Calculated properties

According to SCAN, Ti3InN [Pm-3m] (-1.2% biaxial strain in the (111) plane) has a calculated bandgap of 0.00 eV.
According to PBEsol+SOC, A-type Eu2O3 [P-3m1] has an average DOS within approximately ±0.2 eV of the Fermi level of 1.808 states/eV per atom, a maximum site-projected spin moment of 5.995 μB and a maximum absolute local orbital moment of 1.008 μB.
According to DFT (PBEsol), NiPt7 [Fm-3m, cubic] (-3% uniaxial strain along [111]) has a magnetic moment per atom of 0.22 μ_B/atom.
According to MACE-MPA-0 (machine-learned potential), MgMn2Ti [P4/mmm, tetragonal] has a heat of formation of 0.09 eV atom⁻¹.
At the rSCAN level, FeAs [P6_3/mmc, hexagonal] (remark: not the ground state) shows a magnetic moment per atom of 0.79 μ_B/atom.
According to r2SCAN meta-GGA, PdCs2H6 [Fm-3m, cubic] has a heat of formation of -0.29 eV atom⁻¹.
At the HSE06+D3 level, C26H10F2N4S2 [P-1] (at 4 GPa) shows a lattice parameter a of 6.571 Å, a unit cell dimension b of 7.452 Å, a cell parameter along the c axis of 8.717 Å, a theoretical density of 1.899 g/cm3, an average distance from each atom to its closest neighbor of 1.214 Å and a shortest center-to-vertex distance in the H coordination polyhedron of 1.074 Å. Measurements on C26H10F2N4S2 (P-1) find a = 7.163, b = 7.947, c = 9.111 Å (single crystal, 294 K, single-crystal X-ray diffraction, on the paper's own axes).
According to EAM (force field), D019 Co3Mo (-0.5% biaxial strain in the (0001) plane) has a strain energy per atom of 0.639 meV atom⁻¹ and a direction-averaged in-plane stress σip (positive for tension) of -1.676 GPa.